Simulation summary

With HSE, we obtain for TiSiC₂ [P3m1, #156] (at 3 GPa) a mean atomic volume of 11.3 Å3/atom.
With GGA-PBEsol, we obtain for CoCN2 [P63/mmc] a mean atomic volume of 8.6 Å3/atom.
With PET-OMAD-S (machine-learned potential), we obtain for CsRbY₂Se₄ (cesium rubidium yttrium selenide) [P6̄m2, #187] a mean atomic volume of 30.3 Å3/atom.
With OFR2, we obtain for Mo₇Ge (molybdenum germanide) [Pm3̄, #200] a mean atomic volume of 15.4 Å3/atom.
Calculations on the Ni-Ag compound Ni₇Ag [Fm3̄m, #225] with GGA-PBEsol yield a mean atomic volume of 11.2 Å3/atom.
With GGA-PBEsol, we obtain for NiAuPb2 [P-3m1] a mean atomic volume of 21.4 Å3/atom.
Calculations on the Ta-Cr-Fe compound Ta₂CrFe [Fm3̄m, #225] (biaxially strained by +1% in the (001) plane) with DFT-LDA yield a mean atomic volume of 13.9 Å3/atom.
With MACE-MPA-0 (machine-learned potential), we obtain for MgLaAgSi₂ (magnesium lanthanum silver silicide) [I4̄m2, #119] a mean atomic volume of 20.5 Å3/atom.
With HSE, we obtain for SnSi₂Ge₃ [Imm2, #44] a mean atomic volume of 23.5 Å3/atom.
With r²SCAN, we obtain for half-Heusler MgCuSb a mean atomic volume of 19.7 Å3/atom. Experiment gives it a volume of 19.55 Å³/atom (diffraction).
With r²SCAN, we obtain for Cs₂SrPb₂Se₄ (cesium strontium lead selenide) [C2/m, #12] a mean atomic volume of 37.1 Å3/atom.
Calculations on Nb₂WMoC₄ (niobium tungsten molybdenum carbide) [Cm, #8] with PET-OMat-S (machine-learned potential) yield a mean atomic volume of 11.1 Å3/atom.
With DFT-LDA, we obtain for the Nb-Al compound NbAl [Cmmm, #65] a mean atomic volume of 16.0 Å3/atom.
With r²SCAN+rVV10, we obtain for ZrWSe₄ (zirconium tungsten selenide) [P2/m, #10] a mean atomic volume of 22.6 Å3/atom.
Calculations on Cd₄N₂BrI [R3̄m, #166] with B3LYP+SOC yield a mean atomic volume of 20.8 Å3/atom.
Calculations on Ti₄ZnCoN₂ (titanium zinc cobalt nitride) [Amm2, #38] (biaxially strained by +1.2% in the (010) plane) with HSE yield a mean atomic volume of 12.1 Å3/atom.